Simulation summary

| Crystal | Symmetry | System | Theory | Remark | Result | expt. |
|---|---|---|---|---|---|---|
| NbTiO4 | Cmmm, No. 65 | - | DFT (PBE) | - | DOS near E_F (about ±0.2 eV) 0.605 states/eV per atom | - |
| TlTi5Se8 | C2/m, No. 12 | external pressure of 2 GPa | DFT (PBE) | - | V/N 20.8 Å3/atom | TlTi5Se8 (C2/m) at ambient pressure: volume 21.22 Å³/atom (diffraction) |
| CdSeMoO6 | - | freestanding sheet, +1% equibiaxial in-plane strain | DFT (r2SCAN) | - | theoretical minimum direct band gap 3.819 eV | - |
| Au3In4Sn2 | P-3m1, No. 164 | P-3m1 configuration, 33% heteroatomic pairs | DFT (r2SCAN) | doubtful | configurational energy (P3m1 ordering taken as zero) 2.512 meV per atom | - |
| ordered ZnS0.5Se0.25Te0.25 | P3m1, No. 156 | - | PET-OMat-S (machine-learned potential) | - | elastic constant C44 21.66 GPa; isotropic Poisson ratio (VRH) 0.297; longitudinal sound velocity v_l (polycrystalline) 4.376 km s⁻¹; polycrystalline transverse sound velocity 2.352 km s⁻¹; θ_D from the mean sound velocity 273.6 K | - |
| face-centered cubic platinum | - | - | PW91 | - | DOS near E_F (about ±0.2 eV) 1.909 states/eV per atom; mean Fermi speed 4.060 10⁵ m/s; Hill shear modulus 53.28 GPa; isotropic Young's modulus in the Voigt–Reuss–Hill (VRH) scheme 149.1 GPa; elastic constant C11 303.6 GPa; elastic constant C12 217.5 GPa | shear modulus 64 GPa (approximate, sample dependent), Young's modulus 166 GPa (fcc), C11 347 GPa (fcc), C12 251 GPa (fcc) |
| NbNiAl2 | I4/mmm | - | DFT (r2SCAN) | without LO-TO splitting | top zone-centre optical mode 345 cm-1 | - |
| Al | Fm-3m | started as I4/mmm | DFT (PBE) | - | elastic constant C44 36.72 GPa; energy relative to the face-centred cubic (fcc) structure -5.82 meV per atom | C44 28 GPa (fcc, single crystal, 298 K) |